Simulation summary

Formula, Symmetry, Case, experiment, Theory, Remark, Workfunction [eV]
MoWTa, "Fmm2, #42", "(100) surface plane, slab thickness = 7.9 Å", -, revPBE, -, 3.39
RuMo, "Pm-3m, #221", "(110) surface plane, slab thickness = 11.0 Å", -, r2SCAN+D3(BJ)-ATM, -, 4.76
Pb3S2Se, Immm, "(001) surface, 6.3 Å film", -, PBE, -, 4.18
NaCl-type ScSe, -, "(001) surface plane, slab thickness = 13.5 Å", -, PBE, -, 3.11
Ti2NbAl3, P-3m1, "(10-10) surface, 15.6 Å film", -, PBEsol, -, 4.10
NbMoSe4, Cm, "sheet, 1 layer", -, LDA, -, 5.74
RhLi4H4, "I4/m, #87", "(001) surface plane, slab thickness = 6.1 Å", -, PBE+rVV10L, -, 3.25
ReSi, P213, "(001) surface, 9.5 Å film", -, r2SCAN+rVV10, -, 4.61
CdNa2Si, "F-43m, #216", "(110) surface plane, slab thickness = 7.4 Å", -, r2SCAN, -, 2.39
MoTiN, "Imma, #74", "(110) surface plane, slab thickness = 5.9 Å", -, PBEsol, -, 3.52
Pt2GeSi, -, "(100) film, about 7 Å thick (on the ordered crystal's own axes), with Pb for the outermost Ge", -, r2SCAN+SOC, -, 4.48
Nb4Se5S3, -, isolated sheet, -, rSCAN, -, 5.87
CrMoW2N4, "Cm, #8", "(010) surface plane, slab thickness = 4.2 Å", -, r2SCAN, doubtful, 4.41
Al4Mg, "R-3m, #166", "(10-11) surface plane, slab thickness = 7.6 Å", -, PBE, -, 3.93
C54 TiGe2, -, "(010) surface plane, slab thickness = 10.7 Å", -, SCAN, -, 4.70
BiLi3, -, "(0001)-oriented slab, about 8 Å thick, with potassium in place of the outermost lithium", -, HSE03, doubtful: this k-mesh is coarse for a metal, 1.68
InAg, "C2/m, #12", "(100) surface plane, slab thickness = 11.9 Å", -, optB88-vdW, "doubtful: the cells may differ in a second way, such as a distortion that only some of them made, so their differences needn't come from the stated change", 4.23
Mo5W2, "C2/m, #12", "(001) surface plane, slab thickness = 5.2 Å", -, PBE, -, 3.88
Pd2LaSb2, "P4/nmm, #129", "(100) surface plane, slab thickness = 9.4 Å", -, r2SCAN+rVV10, -, 4.28
FeF2, "P4_2/mnm, #136", "(001) surface plane, slab thickness = 7.1 Å", -, PBE, not the ground state, 3.27
NiTi, P21/m, "(010) surface, 8.0 Å film", -, PBEsol, -, 4.33
rock-salt InSe, -, "(110) surface plane, slab thickness = 6.3 Å", "InSe (R3m): work function = 4.5 eV ((001) face, XPS secondary-electron cutoff)", r2SCAN, -, 4.70
CoPdGe, P4/nmm, "(100) surface, 5.4 Å film", -, PBEsol, -, 4.75
TaGe2, -, "(0001)-oriented slab, about 9 Å thick, with vanadium in place of the outermost tantalum", -, PBEsol, -, 4.49
WGeSi, "Cmmm, #65", "(010) surface plane, slab thickness = 16.2 Å", -, PBE, -, 4.32
Ni4CaSrAs4, "C2/m, #12", "(010) surface plane, slab thickness = 6.1 Å", -, WC, -, 3.56
TiZrSe4, "P2/m, #10", "isolated sheet, layer count 2", -, LDA, -, 5.63
TiO, -, "(10-11)-oriented slab, about 7 Å thick, with sulfur in place of the outermost oxygen", -, r2SCAN, -, 4.32
face-centered cubic Pd, -, "(111) surface plane, slab thickness = 13.4 Å", work function = 5.44 eV ((111) face), PBE, -, 5.27
NiGe, -, "(001)-oriented slab, about 9 Å thick, with silicon in place of the outermost germanium", -, PBE, -, 4.41
L10 FeNi, "P4/mmm, #123", "(110) surface plane, slab thickness = 3.6 Å", -, PBE, -, 4.58
CSi3, "R3m, #160", "(11-20) surface plane, slab thickness = 8.2 Å", -, PBEsol, -, 4.69